Computed values

RbAsF6 (#148), uniaxial strain ε = -0.8% along [0001] | GLLB-SC | computed bandgap: 8.88 eV
TiSiO4 (P-3m1) | r2SCAN meta-GGA | computed bandgap: 3.73 eV
ZrO2 (Pca21) | HSE06 hybrid DFT | computed bandgap: 5.55 eV [experiment: ZrO2 (P21/c): band gap = 5.5 eV]
Ga3AlP4 (#38), P = 1.5 GPa | DFT (PBEsol) | computed bandgap: 1.42 eV
Ga4Sb3As (#215), +2% uniaxial deformation along [001], cell otherwise fixed | DFT-LDA | computed bandgap: 0.00 eV [experiment: unstrained GaAs0.25Sb0.75 (alloy, F-43m): band gap = 0.68 eV (polycrystal, 300 K, optical)]
Sn4S5Se3 (Cm), Cm order with 50% unlike pairs | HSE06@PBE | computed bandgap: 1.24 eV [experiment: SnS1.25Se0.75 (alloy, P-3m1): optical gap = 1.71 eV (300 K, piezoreflectance)]
Hf3SiSe8 (#12) | HSE06 hybrid DFT | computed bandgap: 0.00 eV
CaZnAsI (#25) | HSE06@PBE | computed bandgap: 1.76 eV
α-Si3N4 (P31c), +1.5% uniaxial strain along [1-100] | HSE06@PBE | computed bandgap: 5.98 eV [experiment: unstrained Si3N4 (P31c): optical gap = 5.6 eV (powder, diffuse reflectance edge)]
TaNb5N6 (#187), biaxial ε∥ = +2.4%, (0001) plane | DFT (PBE) | computed bandgap: 0.00 eV
WMoS2Se2 (#187), biaxial ε∥ = -0.5%, (0001) plane | HSE06@PBE | computed bandgap: 1.26 eV [experiment: WMoS2Se2 (alloy, P63/mmc): optical gap = 1.74 eV (nanostructure, UV-Vis absorbance)]
InSc2AlN4 (#115) | GW (G0W0@PBE) | computed bandgap: 2.52 eV